Simulation summary

According to LDA, CdTe has a unit cell dimension a of 6.423 angstrom, a calculated density of 6.017 g/cm³ and a mean nearest-neighbor separation of 2.781 angstrom. In experiments on it, a = 6.482 Å (zinc blende) and the density is 5.86 g/cm³ (cubic).
At the r²SCAN level, ScLu₂YO₆ in R3, #146 (+0.5% (112̄0) biaxial strain) shows a unit cell dimension a of 5.669 angstrom, a c lattice constant of 15.54 angstrom, a calculated density of 6.704 g/cm³, a mean nearest-neighbor separation of 2.155 angstrom, a distance from yttrium to the closest atom in its first coordination shell of 2.190 angstrom and a longest Y–X distance (X = first-shell neighbor) of 2.425 angstrom.
At the PET-MAD-S 1.6 (machine-learned potential) level, Co₆ZrGe₆ in P6/mmm, #191 (+2% (0001) biaxial strain) shows a strain energy E_s of 10.12 meV per atom and a half-trace of the in-plane stress tensor (compression negative) of 6.028 GPa.
At the PBEsol level, BaSnP2O8 in C2/m (+2.4% uniaxial strain along [001]) shows a cell volume per atom of 14.3 Å³/atom. Experiment gives unstrained BaSnP2O8 (C2/m) a volume of 14.13 Å³/atom (293 K, diffraction).
At the vdW-DF-cx level, HfGe₃O₈ in Immm, #71 (cell parameters taken from TiGe₃O₈) shows a hole conductivity effective mass (directional harmonic mean) of 1.501 mₑ.
At the PBE level, CuIn2 in I4/mmm shows a N(E) within ~0.2 eV of E_F of 0.427 states/eV per atom and an avg. Fermi velocity v_F of 11.18 10⁵ m/s.
At the WC level, NiCoTe₂ in P3̄m1, #164 shows a N(E) within ~0.2 eV of E_F of 0.791 states/eV per atom and an avg. Fermi velocity v_F of 3.342 10⁵ m/s.
According to PBE, Nb₂CSi in Pmmn, #59 has a N(E) within ~0.2 eV of E_F of 0.594 states/eV per atom.